Calculated properties

Q: What does DFT-LDA give for Ga3AlNSbAs2 (Pm)?
A: The near-Fermi-level density of states (DOS, window half-width ≈ 0.4 eV) is 0.119 states/eV per atom.

Task: estimate the r2SCAN meta-GGA result for Pt6Si3Ge (C2/m).
Answer: near-Fermi-level density of states (DOS, window half-width ≈ 0.4 eV) 0.330 states/eV per atom, maximum phonon frequency at Γ (simulation cell) 366.0 cm⁻¹ and mixing enthalpy with respect to Cmcm Pt3Ge2 and Cmcm Pt3Si2 -5.753 meV per atom

Task: estimate the GGA-PBEsol result for GdIr (P63/mmc).
Answer: ρ 12.95 g/cm^3, mean NN distance 2.786 Å, lattice constant a 4.370 Å, lattice parameter c 5.417 Å and mean Gd-site bond distance (CN = 6) 2.864 Å

Task: estimate the GGA-PBEsol result for Zn3CdAs8 (P-3m1) (remark: doubtful).
Answer: near-Fermi-level density of states (DOS, window half-width ≈ 0.4 eV) 0.391 states/eV per atom

Task: estimate the r2SCAN meta-GGA result for Co5PtCu6 (P-62m).
Answer: mixing enthalpy with respect to P63/mmc CoCu and P63/mmc PtCu 13.77 meV per atom, Poisson's ratio (Voigt–Reuss–Hill average) 0.335, longitudinal wave speed c_L in a polycrystal 5.125 km/s, polycrystalline shear wave velocity 2.555 km/s and θ_D from elastic constants 375.5 K

Task: estimate the r2SCAN meta-GGA result for Al3Sc2Au2Zn (P-4m2).
Answer: formation energy per atom -0.51 eV per atom

Q: What does MS-PBEl give for Ta5Mo (P-3m1)?
A: The volume per atom is 17.3 Å³ per atom.

Task: estimate the GW (G0W0 from PBE) result for AgC2N3 (Pnma) (-1% uniaxial strain along [001]).
Answer: theoretical min. direct gap 5.560 eV

Q: What does PBEsol+D3(BJ) give for Sn2SeS3 (R-3m)?
A: The volume per atom is 22.8 Å³ per atom.

Task: estimate the MACE-MPA-0 (machine-learned potential) result for NbNiSi (P-62m).
Answer: formation energy per atom -0.67 eV per atom

Task: estimate the HSE06 hybrid DFT result for Cs4Br2IClF4 (Amm2).
Answer: theoretical electronic band gap 3.71 eV

Task: estimate the GGA-PBEsol result for BaPtSbGe2 (Fmm2).
Answer: near-Fermi-level density of states (DOS, window half-width ≈ 0.4 eV) 0.270 states/eV per atom and maximum phonon frequency at Γ (simulation cell) 232.0 cm⁻¹

Q: What does GGA-PBEsol give for CaYCu4 (F-43m)?
A: The formation energy per atom is -0.11 eV per atom.

Task: estimate the HSE06 hybrid DFT result for Sn3Si6C (Imm2) (+1% biaxial strain in the (001) plane).
Answer: volume per atom 21.9 Å³ per atom

Q: What does PET-OMat-S (machine-learned potential) give for Ca3Fe2O5 (Immm) (remark: without LO-TO splitting)?
A: The ω_max(Γ) is 615 cm⁻¹.

Q: What does HSE06 hybrid DFT give for LuZrPd2Sb2 (P-3m1) (on the lattice of LaZrPd2Sb2)?
A: The near-Fermi-level density of states (DOS, window half-width ≈ 0.2 eV) is 0.390 states/eV per atom.

Task: estimate the MACE-MPA-0+D3(BJ) (machine-learned potential) result for BiSb3STe5 (Pm).
Answer: volume per atom 30.8 Å³ per atom

Task: estimate the Stillinger-Weber (force field) result for CdHgZn6S8 (P3m1) (remark: without LO-TO splitting).
Answer: ω_max(Γ) 461 cm⁻¹

Q: What does HSE06+D3 give for TlInCl4Br2 (P1)?
A: The theoretical electronic band gap is 3.24 eV.

Q: What does r2SCAN+SOC give for Cs4Na4Po3Te (I4mm) (remark: doubtful: it includes the strain energy of another functional's geometry)?
A: The mixing enthalpy with respect to P4/nmm CsNaPo and P4/nmm CsNaTe is 1.562 meV per atom.

Q: What does MN12-SX give for ZnWN2 (P63/mmc) (-1.5% biaxial strain in the (10-10) plane)?
A: The theoretical electronic band gap is 1.09 eV.

Q: What does GGA-PBEsol give for SrSn2Br5Cl (Cm) (on the lattice of SrPb2Br5Cl)?
A: The orientationally averaged electronic relative permittivity ε_r,∞ is 4.503 and the isotropically averaged refractive index n(λ → ∞) is 2.122.

Task: estimate the optPBE-vdW result for Ba4Tl3InBi4 (Cm).
Answer: volume per atom 41.4 Å³ per atom

When MgSiO3 (Pbca) is measured, the volume is 10.41 Å³/atom (diffraction).
Q: What does rigid-ion Morse (force field) give for post-perovskite magnesium metasilicate?
A: The volume per atom is 8.7 Å³ per atom.